DFT results

Formula; Symmetry; System; Method; Remark; Result; lab value
Ag₃AsO₃; R3c; biaxially strained by +1.5% in the (0001) plane; GGA-PBEsol; -; average volume per atom 14 Å^3/atom; -
Mg₂In₂O₃Te₂; P3̄m1; -; BEEF-vdW; -; enthalpy of formation -1.3 eV atom⁻¹; -
Sc6InBAl4N12; Cm; -; GGA-PBEsol; -; average volume per atom 12 Å^3/atom; -
Cs2K2HgSb2; R-3m; -; DFT-LDA; -; me* 0.27 m_e; -
calcium iridate (CaIrO₃); P6₃22; biaxially strained by +1.5% in the (0001) plane; HSE; -; average volume per atom 14 Å^3/atom; unstrained CaIrO3 (Cmcm): volume = 11.31 Å³/atom (205 K, diffraction)
Mg₂Zn₂SiGeO₈; Cm; -; DFT-LDA; -; computed bandgap energy 2.1 eV; -
barium disilicide (BaSi₂); P4₃32; biaxially strained by -1.5% in the (001) plane; r²SCAN; -; average volume per atom 25 Å^3/atom; unstrained BaSi2 (P-3m1): volume = 25.20 Å³/atom (diffraction)
YAlN2; C2/m; -; DFT-LDA; doubtful: it includes the strain energy of another functional's geometry; enthalpy of formation -1.6 eV atom⁻¹; -
ordered Mg₀.₆Zn₀.₄Te; Cm; -; GGA-PBEsol; -; me* 0.14 m_e; -
ZrCr2Pd9; P4/mmm; -; TASK; -; magnetic moment per atom 0.6 Bohr magnetons per atom; -
Rb3KZn2Pb2; Pm; -2.25% biaxial strain in the (001) plane; r²SCAN; -; "a 6.751 Å; unit cell dimension b 6.537 Å; c 7.394 Å; density 4.475 g cm⁻³; mean NN distance 3.225 Å; shortest Zn–neighbor distance in the first coordination shell 2.654 Å"; -
Nb2ZrTaW4Si4; Amm2; -; r2SCAN+SOC; -; average volume per atom 16 Å^3/atom; -
La₂Ni₄Sb₂CN; C2/m; -; PBEsol+DMFT; -; "largest screened d-shell local moment in the paramagnetic phase 0.101 μ_B; largest unscreened (instantaneous) d-shell local moment 1.038 μ_B; mass enhancement m*/m 1.294"; -
Zr4N4BrClI2; Aem2; -; rev-vdW-DF2; -; total energy with respect to the Fmm2-ordered phase -5.960 meV/atom; -
C₆Cl₂N₂S₄; P2₁/c; -; HSEsol; -; computed bandgap energy 1.3 eV; -
Hf₂NbSnS₈; P2/m; uniaxially strained by -2% along [001]; r2SCAN+D3(BJ); -; computed bandgap energy 0.0 eV; -